{"compound": "Rh2O3", "space_group": "R-3c", "system": "(0001) surface, 9.4 Å film", "method": "GGA-PBE", "ionization energy [eV]": 4.99}
{"compound": "magnesium silicide", "system": "(111)-oriented film, thickness ≈ 15 Å", "method": "HSE06@PBE", "ionization energy [eV]": 3.51}
{"compound": "indium(III) oxide", "space_group": "P3_121, trigonal", "system": "(0001)-oriented surface, 4.9 Å thin film", "method": "GGA-PBEsol", "ionization energy [eV]": 6.75, "expt.": "In2O3 (Ia-3): ionisation energy = 8.15 eV"}
{"compound": "chalcopyrite silver indium diselenide", "system": "(110)-oriented surface, 4.4 Å thin film", "method": "PBEsol+D3(BJ)", "ionization energy [eV]": 5.91}
{"compound": "Al2GeSiO7", "space_group": "Cm, monoclinic", "system": "(010)-oriented surface, 3.9 Å thin film", "method": "r²SCAN", "ionization energy [eV]": 5.96}
{"compound": "ordered W0.5Mo0.5Se2", "space_group": "Pmma, orthorhombic", "system": "2D sheet, 4 layers thick", "method": "vdW-DF-cx", "ionization energy [eV]": 5.02}
{"compound": "ordered Mg0.25Zn0.75O", "space_group": "R3m, rhombohedral", "system": "(11-20)-oriented surface, 8.1 Å thin film", "method": "HSEsol", "ionization energy [eV]": 6.95}
{"compound": "bismuth oxyselenide", "space_group": "I4/mmm, tetragonal", "system": "(101)-oriented surface, 11.2 Å thin film", "method": "LDA", "ionization energy [eV]": 4.68, "expt.": "Bi2O2Se (I4/mmm): ionisation energy = 5.1 eV (n-type, valence band level)"}
{"compound": "Cd3Se2Te", "space_group": "P3m1, trigonal", "system": "(11-20)-oriented surface, 4.5 Å thin film", "method": "GGA-PBE", "ionization energy [eV]": 5.64}
{"compound": "silver(I) chloride", "space_group": "P6_3mc, hexagonal", "system": "(10-10)-oriented surface, 10.9 Å thin film", "method": "RPBE+D3", "ionization energy [eV]": 6.34, "expt.": "AgCl (Fm-3m): ionisation energy = 6 eV (photoemission threshold)"}
{"compound": "wurtzite gallium(III) nitride", "space_group": "P6_3mc, hexagonal", "system": "(10-10)-oriented surface, 11.0 Å thin film", "method": "r2SCAN+rVV10", "ionization energy [eV]": 5.90, "expt.": "GaN (P63mc): ionisation energy = 7.5 eV (p-type; sum of electron affinity and band gap)"}
{"compound": "In2GaP3", "space_group": "P3m1, trigonal", "system": "(11-20)-oriented surface, 10.1 Å thin film", "method": "r²SCAN", "ionization energy [eV]": 5.45}
{"compound": "zinc-blende HgSe", "space_group": "F-43m", "system": "(110) surface, 6.6 Å film", "method": "GGA-PBE", "ionization energy [eV]": 5.34, "expt.": "HgSe (F-43m): ionisation energy = 5.8 eV (photoelectric threshold)"}
{"compound": "VReS4", "system": "2D sheet", "method": "GGA-PBE", "ionization energy [eV]": 5.63}
{"compound": "CdZnO2", "space_group": "R3m", "system": "(11-20) surface, 5.1 Å film", "method": "GGA-PBE", "ionization energy [eV]": 5.69}
{"compound": "scheelite-type zirconium orthosilicate", "system": "(001)-oriented surface, 10.5 Å thin film", "method": "HSE06@PBE", "ionization energy [eV]": 8.71}
{"compound": "Sn3Se2S2O2", "system": "2D sheet", "method": "GGA-PBE", "ionization energy [eV]": 6.26}
{"compound": "CsLuS2", "space_group": "R-3m, rhombohedral", "system": "(11-20)-oriented surface, 7.9 Å thin film", "method": "optB86b-vdW", "ionization energy [eV]": 4.35}
{"compound": "thortveitite-type indium germanate", "system": "(110)-oriented surface, 10.5 Å thin film", "method": "vdW-DF2", "ionization energy [eV]": 7.58}
{"compound": "trigonal LN", "system": "(11-20)-oriented surface, 7.7 Å thin film", "method": "HSE06@PBE", "ionization energy [eV]": 8.34}
{"compound": "ordered Hf0.5Zr0.5O2", "space_group": "P2_1, monoclinic", "system": "(100)-oriented surface, 5.0 Å thin film", "method": "GGA-PBEsol", "ionization energy [eV]": 7.36}
{"compound": "ordered Cd0.5Zn0.5Se0.5Te0.5", "space_group": "R3m, rhombohedral", "system": "(11-20)-oriented surface, 4.3 Å thin film", "method": "PBE+D3", "ionization energy [eV]": 5.59}
{"compound": "NaLi2H3", "space_group": "P-3m1, trigonal", "system": "(10-10)-oriented surface, 10.5 Å thin film", "method": "LDA", "ionization energy [eV]": 3.52}
{"compound": "CuPt-ordered Ga2PAs", "space_group": "R3m", "system": "(11-20) surface, 5.9 Å film", "method": "GGA-PBEsol", "ionization energy [eV]": 5.18}
{"compound": "titania(B)", "space_group": "C2/m, monoclinic", "system": "(001)-oriented surface, 6.3 Å thin film", "method": "GGA-PBE", "ionization energy [eV]": 6.87, "expt.": "TiO2 (P42/mnm): ionisation energy = 7.57 eV (single crystal, (001) face, UPS work function plus XPS valence-band edge)"}
{"compound": "AsSbCl3I3", "space_group": "P3", "system": "sheet, 1 layer", "method": "HSE06", "remark": "doubtful", "ionization energy [eV]": 7.48}
{"compound": "HfSnO4", "space_group": "P2/c, monoclinic", "system": "(001)-oriented surface, 7.9 Å thin film", "method": "HSE06@PBE", "ionization energy [eV]": 7.28}
{"compound": "ordered In0.5Ga0.5P", "space_group": "P3m1, trigonal", "system": "(11-20)-oriented surface, 8.0 Å thin film", "method": "PBEsol+D3(BJ)", "ionization energy [eV]": 5.41}
{"compound": "magnesium metatitanate", "space_group": "C2/m, monoclinic", "system": "(001)-oriented surface, 17.8 Å thin film", "method": "GGA-PBE", "ionization energy [eV]": 7.99}
{"compound": "ordered Si0.75Ge0.25C", "system": "2D sheet", "method": "GGA-PBE", "ionization energy [eV]": 4.99}
{"compound": "3R-WS2", "space_group": "R3m", "system": "sheet, 2 layers", "method": "LDA", "remark": "doubtful", "ionization energy [eV]": 5.43, "expt.": "WS2 (R3m): ionisation energy = 5.74 eV (film, 1 layer)"}
{"compound": "GeCu2O4", "space_group": "I-42m, tetragonal", "system": "(101)-oriented surface, 4.1 Å thin film", "method": "BLYP", "ionization energy [eV]": 6.85}